| Formula | Symmetry | Case | measured | Method | Result |
|---|---|---|---|---|---|
| KCuFe2Se4 | P2 | - | - | r2SCAN+rVV10 | total magnetic moment per atom 0.00 Bohr magnetons per atom |
| ordered W0.5Mo0.5Ru | Pmm2 | - | - | r2SCAN | density 13.66 g/cm^3; cohesive energy 6.46 eV per atom; density of states at the Fermi level 1.025 per eV per atom |
| CaCeMoO6 | P-1 | no spin | - | r2SCAN+U | average volume per atom 13.0 Å3/atom |
| Ca2ZrTiO6 | R3 | - | - | r2SCAN | density 4.07 g/cm^3; energy relative to the most stable decomposition products 41 meV per atom; cohesive energy 6.64 eV per atom |
| KAuO2 | C2/m | - | KAuO2 (Pmmm): volume 15.75 Å³/atom (diffraction) | r2SCAN+rVV10 | average volume per atom 16.2 Å3/atom |
| K2NiF4-type Eu2TiO4 | - | - | - | the Hubbard-I limit (on PBEsol, with multiplets scaled to measurement) | valency of the f-element ion within the Hubbard-I approximation 2 |
| Ca3La2N3 | I4/mmm | - | - | r2SCAN | enthalpy of formation -1.06 eV per atom |
| Cr2P2O7 | C2/m | compare: mixture | - | LDA against the same mixture | formation energy with respect to competing phases (LDA) 157 meV per atom |
| YCo2B6 | Cmmm | - | - | PBE | density 5.60 g/cm^3; energy relative to the most stable decomposition products 55 meV per atom; cohesive energy 6.20 eV per atom; density of states at the Fermi level 0.47 per eV per atom |
| Fe3Ni4As4 | P4mm | - | - | r2SCAN | largest atom-resolved magnetic moment 2.81 μB; magnetisation μ_0M 0.19 T; abs((N_↑ − N_↓)/(N_↑ + N_↓)) at E_F 34 %; energy change from FM to the most stable non-FM ordering -83 meV per magnetic atom |
| LiNiCoF5 | C2/c | - | - | r2SCAN+U | enthalpy of formation -2.46 eV per atom |
| MoRuAs2 | Pmn21 | - | - | r2SCAN | B_0 179 GPa |
| BaCaGe | Pnma | - | - | PBE | calculated direct band gap 0.22 eV |
| PaUO4Cl2 | P21/m | - | - | r2SCAN+rVV10 | average volume per atom 19.3 Å3/atom |
| MgCdV2O6 | P21/m | - | - | r2SCAN | shear modulus μ 31 GPa; E 86 GPa |
| Ac2O2S | P-3m1 | - | - | G0W0 from r2SCAN | lowest direct QP gap from one-shot GW starting from r2SCAN 4.80 eV; energy difference between the lowest direct and fundamental quasiparticle gaps (G₀W₀, r²SCAN starting point) 0.17 eV |